Computed values

Calculations on ZrTaCN [P4/mmm] (+0.8% uniaxial strain along [001]) with DFT (r2SCAN) yield a volume of 11.7 Å³ per atom.

Calculations on the Mo-Ag compound MoAg [No. 65] with DFT-PBE yield a volume of 16.4 Å³ per atom.

Calculations on VTiP4O14 [No. 1] (+1% biaxial strain parallel to (001)) with DFT-PBE yield a volume of 13.5 Å³ per atom.

Calculations on SnSi2Ge3 [Imm2] (-2.4% biaxial strain in the (001) plane) with GFN1-xTB (tight binding) yield a volume of 23.9 Å³ per atom.

With DFT-PBEsol, we obtain for GeC2O6 [No. 21] a volume of 10.5 Å³ per atom.

Calculations on B1 LiF with DFT-PBE yield a volume of 8.4 Å³ per atom. In the lab, LiF (Fm-3m) shows a volume of 8.17 Å³/atom (diffraction).

With DFT-PBEsol, we obtain for Ga2AlN3 (gallium aluminum nitride) [No. 8] (+0.75% biaxial strain parallel to (001)) a volume of 11.2 Å³ per atom.

Calculations on ordered Ga0.5In0.5N [No. 12] with SevenNet-0 (machine-learned potential) yield a volume of 11.6 Å³ per atom.

Calculations on ZrN (zirconium nitride) [No. 194] (+1% [0001] uniaxial strain) with rev-vdW-DF2 yield a volume of 12.2 Å³ per atom. As measured, unstrained ZrN (Fm-3m) has a volume of 11.99 Å³/atom (diffraction).

Calculations on Ba4CaO5 [I4/mmm] with DFT-PBEsol yield a volume of 19.7 Å³ per atom.

Calculations on HfTa2NbO8 (hafnium tantalum niobium oxide) [No. 44] (-3% [010] uniaxial strain) with DFT (r2SCAN) yield a volume of 11.8 Å³ per atom.

Calculations on Li2TaNbO6 (lithium tantalum niobium oxide) [No. 146] (pressure: 4 GPa) with DFT (r2SCAN) yield a volume of 10.2 Å³ per atom.

With PBE+D3(BJ), we obtain for SnSeTe [No. 156] a volume of 27.3 Å³ per atom.

With DFT-PBEsol, we obtain for ScTiC2 (scandium titanium carbide) [No. 166] (+1% [0001] uniaxial strain) a volume of 11.1 Å³ per atom.

Calculations on the Cu-Au-Al compound Cu2AuAl [No. 225] (pressure: 5 GPa) with EAM (force field) yield a volume of 13.5 Å³ per atom.

Calculations on the Cu-Au-Ag-Sn compound CuAu2AgSn4 [No. 10] with DFT-PBEsol yield a volume of 21.4 Å³ per atom.

Calculations on C14 Mn2Ti (-2.25% biaxial strain parallel to (0001)) with PET-OMat-S (machine-learned potential) yield a volume of 12.3 Å³ per atom. In experiments on unstrained Mn2Ti (P63/mmc), the volume is 13.27 Å³/atom (diffraction).

Calculations on fluorite-type CuAl2 [No. 225] (pressure: 10 GPa) with EAM (force field) yield a volume of 15.5 Å³ per atom. In experiments on CuAl2 (I4/mcm) at ambient pressure, the volume is 14.96 Å³/atom (diffraction).

With r2SCAN+rVV10, we obtain for TaN (tantalum nitride) [No. 186] a volume of 12.9 Å³ per atom. In experiments on TaN (P6/mmm), the volume is 11.28 Å³/atom (diffraction).

Calculations on Al4S3Se3 [P2/m] with PBE+D3(BJ) yield a volume of 19.8 Å³ per atom.

Calculations on In [No. 220] with DFT (r2SCAN) yield a volume of 26.5 Å³ per atom. When In (I4/mmm) is measured, the volume is 26.02 Å³/atom (diffraction).

With DFT-PBE, we obtain for RuCoPtSi6 (ruthenium cobalt platinum silicide) [No. 107] a volume of 14.7 Å³ per atom.

Calculations on InBAsSb [No. 160] with PBE+D3(BJ) yield a volume of 23.3 Å³ per atom.

With rev-vdW-DF2, we obtain for 1T-WS2 [No. 164] a volume of 17.8 Å³ per atom. In the lab, WS2 (R3m) shows a volume of 17.74 Å³/atom (diffraction).